DFT results

Calculations on the (010) surface of Sc5GaN6 in C2/m (4.7 Å film) with HSE06 yield a calculated E_g^dir of 0.479 eV.

With HSE06, we obtain for LuScO3 in P63/mmc a calculated E_g^dir of 4.827 eV.

With HSE06+D3, we obtain for a free-standing 2D crystal of Pt2S3Se in P21/m (2 layers) a calculated E_g^dir of 1.929 eV.

Calculations on the (0 1 0) surface plane of MgBe2Te3 in Cc (6.3 Å film) with HISS yield a calculated E_g^dir of 2.983 eV.

Calculations on the (111) surface of ThS2 in Fm-3m (11.4 Å film) with HSE06 yield a calculated E_g^dir of 3.586 eV.

With r²SCAN, we obtain for BaMgAsF in P4/nmm a calculated E_g^dir of 1.956 eV.

Calculations on Al2BAs3 in Imm2 with r²SCAN yield a calculated E_g^dir of 1.424 eV.

Calculations on the (010) surface of Fr4RbBr5 in Immm (10.9 Å film) with sX-LDA yield a calculated E_g^dir of 4.504 eV.

Calculations on RbAgF2 in R-3m with HSE06 yield a calculated E_g^dir of 5.418 eV and an orientationally averaged effective hole mass (harmonic average) of 4.082 m_0.

With HISS, we obtain for the (1 1 0) surface plane of MgZrN2 in I41/amd (4.7 Å film) a calculated E_g^dir of 1.643 eV.

With OFR2, we obtain for SrSn2Se3 in P-3m1 a calculated E_g^dir of 0.465 eV.

With HSE06, we obtain for the (1 1 0) surface plane of SrGeN2 in I-42d (4.0 Å film) a calculated E_g^dir of 2.506 eV.

Calculations on the (11-20) surface plane of ScTlGeBr6 in P312 (14.0 Å film) with HSE06 yield a calculated E_g^dir of 3.872 eV.

With HSE06, we obtain for Sc2InN3 in P4/nmm a calculated E_g^dir of 1.281 eV.

With optPBE-vdW, we obtain for a sheet of 4H-AgI in P63mc (2 layers) a calculated E_g^dir of 1.776 eV. In the lab, bulk AgI (wurtzite, P63mc) shows a band gap of 2.8 eV (300 K).

Calculations on ZrSnSe4 in Cmc21 with GLLB-SC yield a calculated E_g^dir of 1.040 eV.

With HISS, we obtain for Pb2SeO4F2 in C2/c a calculated E_g^dir of 5.634 eV and an orientationally averaged effective hole mass (harmonic average) of 1.197 m_0.

Calculations on the (11-20) surface of RbLaSe2 in R-3m (17.6 Å film) with HSEsol yield a calculated E_g^dir of 2.703 eV.

With r²SCAN, we obtain for the (11-20) surface of Ga5N2As2Sb in R3m (3.7 Å film) a calculated E_g^dir of 2.023 eV.

Calculations on a free-standing 2D crystal of Ca2CdI6 in C2/m (1 layer) with HISS yield a calculated E_g^dir of 4.309 eV.

Calculations on SrS3 in P-421m with HSE06 yield a calculated E_g^dir of 2.651 eV.

Calculations on the (1 0 0) surface plane of shcherbinaite (V2O5) (3.5 Å film) with HISS yield a calculated E_g^dir of 4.910 eV. Experimentally, bulk V2O5 (Pmmn) has a smallest direct gap of 2.3 eV (powder, diffuse reflectance).

With GW (G₀W₀@PBEsol), we obtain for the (0 1 0) surface plane of NaLiTe in Pnma (4.6 Å film) a calculated E_g^dir of 3.949 eV.

Calculations on a free-standing 2D crystal of Mo3S2SeTe3 in Cm (2 layers) with rVV10 yield a calculated E_g^dir of 0.827 eV.

With r²SCAN, we obtain for InAl2AsSb2 in Imm2 a calculated E_g^dir of 1.191 eV.

Calculations on a free-standing 2D crystal of Re2SSe2Te in P-1 (1 layer) with LAK yield a calculated E_g^dir of 1.588 eV.

With HSE06, we obtain for TaIrO4 in C2/m a calculated E_g^dir of 2.834 eV.

With PBEsol+D3(BJ), we obtain for the (1 1 0) surface plane of B2PAs in I-42d (11.5 Å film) a calculated E_g^dir of 0.849 eV.

Calculations on NaIO3 in Pnma with HSE06 yield a calculated E_g^dir of 5.498 eV.

Calculations on the (0 1 0) surface plane of CuHgSI in Pna21 (8.3 Å film) with HSE06 yield a calculated E_g^dir of 2.152 eV.

With PBEsol, we obtain for the (0 0 1) surface plane of Ge5Si in P21/m (9.7 Å film, hydrogen-capped) a calculated E_g^dir of 0.600 eV.

With HSE06, we obtain for the (1 0 0) surface plane of BeCdSe2 in Pna21 (10.1 Å film) a calculated E_g^dir of 2.912 eV.